NaYO₂ (sodium yttrium oxide) (R3m, rhombohedral) by HSE06 => V/N 13.9 Å³ per atom; vs measured: NaYO2 (C2/c): volume = 13.62 Å³/atom (diffraction)
Tl₃ScF₆ (P2₁/c, monoclinic) by PBE0 => V/N 19.9 Å³ per atom
SbAsO₃ (P2₁/c, monoclinic) by r2SCAN+D3 => V/N 17.1 Å³ per atom; vs measured: volume = 16.22 Å³/atom (diffraction)
Ti₃IrH₄ (R32, rhombohedral) by r2SCAN => V/N 9.1 Å³ per atom
Be₂(BO₃)Br (P3, trigonal) by r2SCAN+rVV10 => V/N 13.8 Å³ per atom
MoIr3Al4 (Im-3m) by PBE => V/N 14.1 Å³ per atom
LuCuO₂ (P6₃/mmc, hexagonal) by r2SCAN => V/N 14.5 Å³ per atom
tetradymite (Bi₂Te₂S) by PBE => V/N 34.2 Å³ per atom; vs measured: volume = 32.29 Å³/atom (diffraction)